First-principles data

When Ba2SrIrSe6 (space group Fm-3m) is calculated with SevenNet-l3i5 (machine-learned potential), the average volume per atom is 30.9 Å³ per atom.
We ran GGA-PBEsol on InAl5P2As4 (space group Cm, #8) and found that its average volume per atom is 22.8 Å³ per atom.
In experiments on TiMnO3 (R-3), the volume is 10.89 Å³/atom (diffraction). We ran rigid-ion Morse (force field) on LiNbO3-type TiMnO3 and found that its average volume per atom is 10.8 Å³ per atom.
When MgHfPt4Ga2 (space group Amm2, #38) is calculated with r²SCAN, the average volume per atom is 16.3 Å³ per atom.
When MnFeNi6 (space group P4/mmm, #123) (external pressure of 8 GPa) is calculated with MACE-MPA-0 (machine-learned potential), the average volume per atom is 10.9 Å³ per atom.
When Ta5WMo6 (space group Immm, #71) is calculated with r²SCAN, the average volume per atom is 16.5 Å³ per atom.
When Nb3VO10 (space group P1, #1) (ε_biax = +1.6% in the (001) plane) is calculated with GGA-PBEsol, the average volume per atom is 11.8 Å³ per atom.
We ran vdW-DF-cx on ordered CdS0.25Se0.25Te0.5 (space group Cmmm, #65) and found that its average volume per atom is 24.7 Å³ per atom.